{"formula": "spinel zinc gallate", "case": "Nb-for-Zn substitution, 1 in every 4 substituted", "xc": "DFT (r2SCAN)", "unit cell dimension a [Å]": 8.441, "average of the 4 shortest interatomic distances from the doping site [Å]": 2.046, "volume change per atom [%]": 4.130}
{"formula": "TaSn3S6Se2", "sg": "Pm", "xc": "r2SCAN+D3(BJ)", "unit cell dimension a [Å]": 5.994, "lattice constant b [Å]": 3.616, "lattice parameter c [Å]": 13.01, "density ρ [g/cm³]": 5.228, "average distance from each atom to its closest neighbor [Å]": 2.538, "β (conventional cell) [deg]": 90.71}
{"formula": "VW2Si6", "sg": "C222", "xc": "DFT (r2SCAN)", "unit cell dimension a [Å]": 4.579, "lattice constant b [Å]": 7.961, "lattice parameter c [Å]": 6.456}
{"formula": "MgAg2SnSe4", "sg": "I-42m", "case": "In-for-Sn substitution, 1 in every 4 substituted", "xc": "DFT (r2SCAN)", "unit cell dimension a [Å]": 5.929, "lattice parameter c [Å]": 12.44, "average of the 4 shortest interatomic distances from the doping site [Å]": 2.595, "volume change per atom [%]": -0.320}
{"formula": "RbC", "sg": "Pnma", "xc": "hybrid DFT (HSE06)", "unit cell dimension a [Å]": 9.372, "lattice constant b [Å]": 4.766, "lattice parameter c [Å]": 9.804, "lab value": "a = 9.048, b = 4.837, c = 9.932 Å (powder, on the paper's own axes)"}
{"formula": "LaTl5Te4", "sg": "C2/m", "xc": "DFT (r2SCAN)", "unit cell dimension a [Å]": 20.82, "lattice constant b [Å]": 4.680, "lattice parameter c [Å]": 8.204, "density ρ [g/cm³]": 7.231, "average distance from each atom to its closest neighbor [Å]": 3.239, "β (conventional cell) [deg]": 106.2}
{"formula": "Ti4Pt3NiGe4", "sg": "P-4m2", "case": "B-for-Ge substitution (4-fold site), 25% B substitution", "xc": "DFT (r2SCAN)", "unit cell dimension a [Å]": 4.079, "lattice parameter c [Å]": 11.70, "average of the 4 shortest interatomic distances from the doping site [Å]": 2.463, "volume change per atom [%]": -3.923}
{"formula": "Na2CoS2", "sg": "Ibam", "case": "As-for-S substitution, 1 in every 12 substituted", "xc": "DFT-PBEsol", "unit cell dimension a [Å]": 6.215, "lattice constant b [Å]": 11.36, "lattice parameter c [Å]": 5.453, "average of the 2 shortest interatomic distances from the doping site [Å]": 2.230, "volume change per atom [%]": 0.032}
{"formula": "Zr2In", "sg": "C2/m", "xc": "DFT (r2SCAN)", "unit cell dimension a [Å]": 11.97, "lattice constant b [Å]": 3.282, "lattice parameter c [Å]": 7.177, "density ρ [g/cm³]": 7.243, "average distance from each atom to its closest neighbor [Å]": 3.087, "β (conventional cell) [deg]": 104.7}
{"formula": "TaPt", "sg": "Pmma", "xc": "DFT (r2SCAN)", "unit cell dimension a [Å]": 4.653, "lattice constant b [Å]": 2.785, "lattice parameter c [Å]": 4.999}
{"formula": "FeCo3Al2", "sg": "P4/mmm", "case": "Cu-for-Co substitution (8-fold site), 1 in every 12 substituted", "xc": "DFT-PBEsol", "unit cell dimension a [Å]": 2.839, "lattice parameter c [Å]": 8.463, "average of the 8 shortest interatomic distances from the doping site [Å]": 2.500, "volume change per atom [%]": 1.249}
{"formula": "HfPtGe", "sg": "Pnma", "xc": "DFT (r2SCAN)", "unit cell dimension a [Å]": 6.623, "lattice constant b [Å]": 3.959, "lattice parameter c [Å]": 7.656, "density ρ [g/cm³]": 14.76, "average distance from each atom to its closest neighbor [Å]": 2.585, "average nearest-neighbor distance around Hf (CN = 15) [Å]": 3.079, "lab value": "a = 6.607, b = 3.954, c = 7.625 Å (powder XRD, on the paper's own axes)"}
{"formula": "Ti2TaGe", "sg": "P4/mmm", "case": "Pb-for-Ge substitution, 1 in every 8 substituted", "xc": "DFT (r2SCAN)", "unit cell dimension a [Å]": 3.359, "lattice parameter c [Å]": 5.902, "average of the 10 shortest interatomic distances from the doping site [Å]": 2.875, "volume change per atom [%]": 1.844}
{"formula": "BaCa2Mg", "sg": "P4mm", "xc": "DFT (r2SCAN)", "unit cell dimension a [Å]": 4.169, "lattice parameter c [Å]": 9.809, "density ρ [g/cm³]": 2.355, "average distance from each atom to its closest neighbor [Å]": 3.626, "closest atom–atom distance [Å]": 3.413}
{"formula": "AlB2As3", "sg": "P3m1", "case": "Si-for-As substitution (next to 3 Al and 1 B), 1 in every 27 substituted", "xc": "DFT (r2SCAN)", "unit cell dimension a [Å]": 3.563, "lattice parameter c [Å]": 9.026, "average of the 4 shortest interatomic distances from the doping site [Å]": 2.232, "volume change per atom [%]": -0.510}
{"formula": "Li8TaO6", "sg": "R-3", "case": "S-for-O substitution, 4.17% S substitution", "xc": "DFT (r2SCAN)", "unit cell dimension a [Å]": 5.508, "lattice parameter c [Å]": 15.45, "average of the 7 shortest interatomic distances from the doping site [Å]": 2.272, "volume change per atom [%]": 3.766}